Computed values

With DFT (r2SCAN), we obtain for Li7Sr2CuN4 [Imm2] a volume of 13.7 Å³ per atom.

With hybrid DFT (HSE06), we obtain for 2H-AuAlO2 [P63/mmc] a calculated band gap of 1.79 eV.

Calculations on ScAlCO [P6₃mc] with r2SCANh yield a calculated least direct gap of 3.37 eV and a density of 3.60 g/cm³.

Calculations on MnIBr [P2221] with r2SCAN+rVV10 yield a volume of 34.5 Å³ per atom.

Calculations on TaS2Cl2 [C2/m] (gap: HSE06, wavelength: 589, thickness: 500) with r2SCAN+rVV10 with independent particles and HSE06's gap, at 589 nm yield a refractive index at 589 nm, if that lies below the direct gap of 2.50 and a birefringence at 589 nm, if that lies below the direct gap of 0.258.

With DFT (r2SCAN), we obtain for 2H-gallium(III) arsenide a volume of 22.8 Å³ per atom. In the lab, GaAs (F-43m) shows a volume of 22.59 Å³/atom (diffraction).

Calculations on HfO2: monoclinic HfO2 with 1 O and 3 H added, in charge state −1, structure 245a16 with DFT (r2SCAN) yield an energy from the start of -3.49 eV.

Calculations on the (10-10) surface of hcp Cd [P63/mmc] with r2SCAN+rVV10 yield a surface energy of 0.78 J/m². As measured, Cd (phase not stated) has a mean surface energy of 0.675 J/m² (563 to 573 K).